Pb2SnSSe2 in P-3m1 by DFT-LDA (remark: doubtful: it includes the strain energy of another functional's geometry) => enthalpy of formation -0.52 eV atom⁻¹
Cs2TiBr5I in I4mm, (1 0 0) surface plane, 7.7-Å-thick slab by HSE06 hybrid DFT => theoretical lowest direct bandgap 2.612 eV
Sr2SnO4 in P42/ncm, cadmium at the tin position (CdSn), sublattice concentration 1/4 by DD-r²SCANH (remark: doubtful: the moment doesn't fit the electron count, so bands are partly filled on this k-mesh) => theoretical widest gap in the density of states around E_F 3.168 eV, theoretical E_gap (HOMO-LUMO) 0.000 eV, net spin magnetisation per cell 1 μB, maximum atom-resolved spin moment 0.244 μB; vs experiment: undoped Sr2SnO4 (Cmce): optical gap 4.6 eV (roughly, at an unstated temperature, by optical absorption)
Sn2TeSe6 in C2/m, two-dimensional (2D) nanosheet, 1-layer-thick film by TASK => electron affinity 4.71 eV
CaMgIn in I4/mmm, neutral oxygen interstitial (O_i), supercell size: 30 atoms, reference: pure elements by r2SCAN meta-GGA => formation energy E_f -4.64 eV
HfTa3C2 in P63/mmc, neutral tantalum monovacancy (VTa) (6-fold site), 48-atom host supercell by r2SCAN meta-GGA => average outward displacement of the defect's nearest neighbors 0.067 angstrom, displacement d_max of the most displaced host atom 0.093 angstrom
Pt4S2Se3Te3 in Cm, two-dimensional (2D) nanosheet, 1-layer-thick film by N12 (remark: doubtful) => electron affinity 3.79 eV
β-KSiH3, germanium at the silicon position (GeSi), sublattice concentration 1/8 by PBEsol+D3 (remark: doubtful: it includes the strain energy of another functional's geometry) => ΔE_sub 0.03 eV